Simulation summary

SnCdPbS3 (space group P3m1) was studied in DFT-r2SCAN, where its lowest ω_opt(Γ) (< 0 if imaginary) equals 41.03 1/cm.
BSH (space group P21/m) was studied in r²SCAN+D3(BJ), where its cell volume per atom equals 13.1 Å³/atom.
ilmenite sodium niobate (-1% equibiaxial strain in (0001)) was studied in DFT-r2SCAN, where its cell volume per atom equals 12.6 Å³/atom. Experimentally, unstrained NaNbO3 (R-3) has a volume of 12.83 Å³/atom (diffraction).
VLi2NaS2Se2 (space group Cmm2) was studied in vdW-DF2, where its ΔEf equals -1.20 eV/atom.
Mo3TaTi2 (space group Cmmm) was studied in DFT-PBEsol, where its ΔEf equals -0.09 eV/atom.
Sc2Te2S (space group R-3m) was studied in HSE06+D3(BJ) (remark: doubtful: the gap is so narrow that the bands may be crossed or inverted), where its calculated minimum direct band gap equals 1.213 eV.
Within DFT-HSE06, BaLi4As2 (space group R-3m) is found to have a calculated minimum direct band gap of 1.800 eV and a direction-averaged hole mass mh (harmonic mean) of 0.392 m_0.
Nb5Pb3 (space group Cmmm) was studied in HISS (remark: without LO-TO splitting), where its highest optical phonon frequency at Γ equals 238 1/cm.
Ru2Cr (space group Cmmm) (with the lattice vectors of CrAu2) was studied in DFT-r2SCAN, where its nearest-neighbor distance averaged over all atoms equals 2.688 angstrom and its ⟨dNN⟩ (Ru site, 12-fold coordination) equals 2.831 angstrom.
CuAl (space group Cmcm) (with the lattice vectors of SnCu) was studied in TPSS, where its N(E) within ~0.2 eV of EF equals 0.438 states/eV per atom and its mean Fermi velocity ⟨vF⟩ equals 9.959 10⁵ m/s.
Within r²SCAN+D3(BJ), Pt2S3Te (space group P3m1) (+1.5% equibiaxial strain in (0001)) is found to have a N(E) within ~0.2 eV of EF of 0.166 states/eV per atom, a strain energy per atom of 4.777 meV atom⁻¹ and an avg. in-plane stress (+ = tension) of 2.553 GPa.
Tl2RbKO2 (space group Cm) (-2.4% equibiaxial strain in (010)) was studied in r²SCAN+D3(BJ), where its strain energy per atom equals 4.859 meV atom⁻¹ and its avg. in-plane stress (+ = tension) equals -1.389 GPa.